Calculated properties

When C6H8FeKN3O10 in P2/c is calculated with HSE06, the calculated minimum direct energy gap is 1.56 eV. When Li3PmY2S6 in #12 is calculated with r²SCAN (remark: 4f levels left out), the calculated minimum direct energy gap is 2.74 eV. We ran HSE06 on Ba2ScCl7 in P21/c and found that its calculated minimum direct energy gap is 5.13 eV and its calculated E_gap with SO coupling is 5.12 eV. When SrSiAs2 in #15 is calculated with HSE06, the calculated minimum direct energy gap is 1.48 eV and the calculated E_gap with SO coupling is 1.42 eV. When BaSbF7 in #14 is calculated with r²SCAN, the calculated minimum direct energy gap is 3.82 eV and the calculated E_gap with SO coupling is 3.82 eV. We ran r²SCAN on CuFeRh4Se8 in #216 and found that its calculated minimum direct energy gap is 0.49 eV. When KBa2Ga2F11 in #139 is calculated with HSE06, the calculated minimum direct energy gap is 8.71 eV and the calculated E_gap with SO coupling is 8.71 eV. We ran HSE06 on K7BaLu2B15O30 in #155 and found that its calculated minimum direct energy gap is 6.18 eV, its calculated E_gap with SO coupling is 6.14 eV and its calculated smallest direct gap including spin–orbit coupling (SOC) is 6.14 eV. When Cs2PtI4 in I4/mmm is calculated with HSE06, the calculated minimum direct energy gap is 2.62 eV, the calculated E_gap with SO coupling is 2.35 eV and the calculated smallest direct gap including spin–orbit coupling (SOC) is 2.35 eV. We ran HSE06 on Ag2AuAlF6 in #12 and found that its calculated minimum direct energy gap is 3.11 eV, its calculated E_gap with SO coupling is 2.98 eV and its calculated smallest direct gap including spin–orbit coupling (SOC) is 3.09 eV. When NiGa2Se4 in P1 is calculated with r²SCAN, the calculated minimum direct energy gap is 0.85 eV. We ran GW (G₀W₀@r2SCAN) on Li2RuF6 in #136 and found that its calculated minimum direct energy gap is 4.00 eV, its QP weight at the VBM is 0.78 and its Z factor at the conduction band edge is 0.77. We ran HSE06 on RbPb2PuCl8 in #47 and found that its calculated minimum direct energy gap is 3.49 eV. When RbCr5O8 in #12 is calculated with HSE06, the calculated minimum direct energy gap is 4.37 eV. We ran HSE06 on Ca4Al6WO16 in #82 and found that its calculated minimum direct energy gap is 5.70 eV, its calculated E_gap with SO coupling is 5.70 eV and its calculated smallest direct gap including spin–orbit coupling (SOC) is 5.70 eV. We ran HSE06 on NiCoGaO4 in #91 and found that its calculated minimum direct energy gap is 3.52 eV. When Na2BeGe2O6 in Fdd2 is calculated with r²SCAN, the calculated minimum direct energy gap is 4.27 eV. When La6MnSn2S14 in #143 is calculated with HSE06, the calculated minimum direct energy gap is 2.81 eV and the calculated E_gap with SO coupling is 2.70 eV. We ran HSE06 on Rb2SeBr6 in Fm-3m and found that its calculated minimum direct energy gap is 2.68 eV, its calculated E_gap with SO coupling is 2.28 eV and its calculated smallest direct gap including spin–orbit coupling (SOC) is 2.55 eV. We ran HSE06 on C24H26N4 in #2 and found that its calculated minimum direct energy gap is 3.46 eV and its calculated E_gap with SO coupling is 3.44 eV. We ran r2SCAN+rVV10 on GeI2 in #166 and found that its calculated minimum direct energy gap is 2.23 eV and its calculated E_gap with SO coupling is 2.06 eV. As measured, GeI2 (P-3m1) has a band gap of 2.59 eV (optical measurement). We ran r²SCAN on CaTiF6 in #12 and found that its calculated minimum direct energy gap is 5.40 eV. When Y2NiGeO6 in #14 is calculated with HSE06, the calculated minimum direct energy gap is 5.00 eV. When YAgP2S6 in #163 is calculated with HSE06, the calculated minimum direct energy gap is 3.21 eV and the calculated E_gap with SO coupling is 3.12 eV. We ran HSE06 on MgAlTiS4 in Imma and found that its calculated minimum direct energy gap is 1.83 eV. We ran HSE06 on Ca2TeSe in P4/mmm and found that its calculated minimum direct energy gap is 2.53 eV, its calculated E_gap with SO coupling is 2.28 eV and its calculated smallest direct gap including spin–orbit coupling (SOC) is 2.28 eV. When BaNdReN4 in P21/m is calculated with HSE06 (remark: 4f levels left out), the calculated minimum direct energy gap is 3.17 eV, the calculated E_gap with SO coupling is 3.13 eV and the calculated smallest direct gap including spin–orbit coupling (SOC) is 3.15 eV. When Cu2MgSi4O12 in #2 is calculated with HSE06, the calculated minimum direct energy gap is 2.76 eV and the calculated E_gap with SO coupling is 2.62 eV. We ran HSE06 on Rb4MgCdSn2 in #12 and found that its calculated minimum direct energy gap is 0.79 eV, its calculated E_gap with SO coupling is 0.54 eV and its calculated smallest direct gap including spin–orbit coupling (SOC) is 0.80 eV. When Ba3GeSe4 in #31 is calculated with HSE06, the calculated minimum direct energy gap is 2.69 eV and the calculated E_gap with SO coupling is 2.67 eV. When PdF2 in #152 is calculated with HSE06, the calculated minimum direct energy gap is 3.00 eV and the calculated E_gap with SO coupling is 2.80 eV. We ran HSE06 on Rb3FeS3 in #64 and found that its calculated minimum direct energy gap is 2.80 eV.